{"formula": "InTe5", "sg": "Cm", "xc": "r2SCAN+rVV10", "calculated Eg^SOC [eV]": 0.00}
{"formula": "Sb3 Ti4", "sg": "I-43d, No. 220", "xc": "DFT (r2SCAN)", "reflectance at a wavelength of 450 nm [%]": 44, "reflectance at a wavelength of 550 nm [%]": 42, "reflectance at a wavelength of 633 nm [%]": 46, "reflectance at a wavelength of 650 nm [%]": 46}
{"formula": "ZnAs2", "sg": "I4122", "xc": "DFT (r2SCAN)", "electron density-of-states effective mass [mₑ]": 0.24, "Nc at 300 K [per cm³]": 3e+18, "energy of the next conduction band above the lowest one [eV]": 1.82, "hole effective mass mh* [mₑ]": 0.29, "mdh* [mₑ]": 0.28, "NV (300 K) [per cm³]": 3.8e+18, "experiment": "ZnAs2 (P21/c): hole mass = 0.89 m_e (analysis of exciton-polariton optical spectra)"}
{"formula": "Ce2 Li1 Rb3 Se6", "sg": "C2/m, No. 12", "xc": "r2SCAN+rVV10", "energy separation ΔE to the next valence band [eV]": 0.00}
{"formula": "Ni6 V7", "sg": "R-3m, No. 166", "xc": "DFT (r2SCAN)", "mean atoms-in-molecules (AIM) charge on V [e]": 0.70, "mean atoms-in-molecules (AIM) charge on Ni [e]": -0.82}
{"formula": "HoAgSn", "sg": "P63mc", "xc": "DFT (r2SCAN)", "remark": "4f levels left out", "calculated Eg^SOC [eV]": 0.00}
{"formula": "Ag1 Mn2 Pd6", "sg": "C2/m, No. 12", "xc": "DFT (r2SCAN)", "ρλ along the worst axis [×10⁻¹⁶ Ω m²]": 22.5}
{"formula": "C3 Ta5 Ti1", "sg": "C2/m, No. 12", "xc": "DFT (r2SCAN)", "E_f [eV/atom]": -0.6}
{"formula": "C14H14N4O3", "sg": "P-1, No. 2", "xc": "r2SCAN+rVV10", "minimum hydrogen–nitrogen bond distance d_min [Å]": 1.02, "minimum carbon–hydrogen bond distance d_min [Å]": 1.08, "minimum oxygen–nitrogen bond distance d_min [Å]": 1.23, "first-neighbor distance r(N–N) [Å]": 1.27, "minimum carbon–oxygen bond distance d_min [Å]": 1.36, "first-neighbor distance r(C–C) [Å]": 1.38}
{"formula": "As1 Ga1 Hf4 N2", "sg": "P-6m2, No. 187", "xc": "DFT (r2SCAN)", "ε2^inter(0.5 eV)": 55, "ε2^inter(0.75 eV)": 40, "ε2^inter(1 eV)": 36, "ε2^inter(1.25 eV)": 29, "ε2^inter(1.5 eV)": 25, "ε2^inter(2 eV)": 19}
{"formula": "Pd2 Zn7 Zr3", "sg": "R-3m, No. 166", "xc": "DFT (r2SCAN)", "total magnetic moment per atom [μB per atom]": 0.2}
{"formula": "In1 Sc3 Se1", "sg": "P2_1/m, No. 11", "xc": "DFT (r2SCAN)", "E_f [eV/atom]": -0.9}